Simulation summary

With r²SCAN+rVV10, we obtain for Sn<sub>2</sub>HfSiO<sub>6</sub> [#146] (under biaxial strain of -1% in the (0001) plane) a cell volume per atom of 15.0 Å^3/atom. Calculations on K<sub>2</sub>TiRuC<sub>6</sub> [#225] with r2SCAN meta-GGA yield a cell volume per atom of 13.9 Å^3/atom. With vdW-DF3-opt1, we obtain for Nb5Mo3 [P4/mmm] a mean density of states in a window of roughly ±0.2 eV centred on E<sub>F</sub> of 0.773 states/eV per atom. With DFT (PBEsol), we obtain for HfSn<sub>2</sub> [#139] (cell parameters taken from NbSn<sub>2</sub>) a ρλ perpendicular to the c-axis of 8.976 10⁻¹⁶ Ω m² and a ρ<sub>0λ</sub> along c of 8.992 10⁻¹⁶ Ω m². With HSE06 hybrid DFT, we obtain for RbKPtF<sub>6</sub> [#149] a cell volume per atom of 20.9 Å^3/atom. With DFT (PBEsol), we obtain for CdZn2S3 [P3m1] (at 1.5 GPa) a calculated E<sub>gap</sub> of 1.47 eV. With r²SCAN+SOC, we obtain for Sc<sub>2</sub>SbBi [#194] a cell volume per atom of 26.5 Å^3/atom. With rev-vdW-DF2, we obtain for K<sub>2</sub>InBiCl<sub>6</sub> [#146] ([11-20]–[0001] shear strain: +1.12%) a calculated lowest direct bandgap of 2.409 eV. Calculations on CaLa<sub>2</sub>SnN [#123] with WC yield a mean density of states in a window of roughly ±0.2 eV centred on E<sub>F</sub> of 0.484 states/eV per atom. With PET-MAD-S 1.6 (machine-learned potential), we obtain for GaB2NSb2 [P3m1] a G<sub>VRH</sub> of 70.20 GPa, a Young's modulus (Voigt–Reuss–Hill average) of 171.4 GPa, a C<sub>11</sub> of 209.4 GPa, a C<sub>12</sub> of 57.25 GPa, a C<sub>13</sub> of 36.30 GPa and a C<sub>33</sub> of 244.0 GPa. Calculations on Ag<sub>2</sub>HgSnS<sub>2</sub>Se<sub>2</sub> [#42] (under biaxial strain of -2.4% in the (001) plane) with HSE06 hybrid DFT yield a calculated E<sub>gap</sub> of 0.68 eV. With SevenNet-l3i5 (machine-learned potential), we obtain for Rh<sub>2</sub>AgCu<sub>3</sub> [#123] (remark: doubtful: it relaxed to a cell whose proportions differ from the given one's by over 8%) a lowest optical phonon frequency at Γ (imaginary shown as negative) of 86.53 cm-1. With r2SCAN meta-GGA, we obtain for lanthanum fluoroselenide [#194] a calculated E<sub>gap</sub> of 2.14 eV. Experiment gives LaSeF (P63/mmc) a band gap of 2.81 eV (powder, diffuse reflectance). Calculations on Sc<sub>2</sub>SbTe [#160] with mBEEF yield an E<sub>f</sub> of -1.10 eV atom⁻¹. Calculations on PdCu [P-6m2] with PBEsol+SOC yield a mean density of states in a window of roughly ±0.2 eV centred on E<sub>F</sub> of 0.493 states/eV per atom. With r²SCAN+D3(BJ), we obtain for 1:2 ordered perovskite barium calcium tantalate a cell volume per atom of 14.6 Å^3/atom. Calculations on AlBP<sub>2</sub> [#115] (-0.5% axial strain in the [110] direction) with r2SCAN meta-GGA yield a cell volume per atom of 15.8 Å^3/atom. Calculations on BaLuO<sub>6</sub>Cl [#149] with TASK (remark: doubtful) yield a hole conductivity effective mass (directional harmonic mean) of 4.025 m₀. Calculations on In<sub>2</sub>GaAlSb<sub>3</sub>P [#1] with DFT (PBEsol) yield a bulk modulus B<sub>0</sub> of 53 GPa. With HSE06 hybrid DFT, we obtain for RbIrTe<sub>2</sub> [#164] a cell volume per atom of 29.4 Å^3/atom. Calculations on RbHgInBr<sub>6</sub> [#149] with PET-OMat-S+D3(BJ) (machine-learned potential) yield an E<sub>f</sub> of -1.16 eV atom⁻¹. Calculations on Ta2O5 [Pmmn] with r²SCAN+SOC yield a calculated E<sub>gap</sub> of 2.84 eV. Experiment gives Ta2O5 (phase not stated) a band gap of 4.0 eV. With HSE06 hybrid DFT, we obtain for GeSi<sub>5</sub>N<sub>8</sub> [#216] a calculated lowest direct bandgap of 4.917 eV. Calculations on In2GaAs2Sb [P3m1] with DFT (PBEsol) yield a mean density of states in a window of roughly ±0.2 eV centred on E<sub>F</sub> of 0.068 states/eV per atom.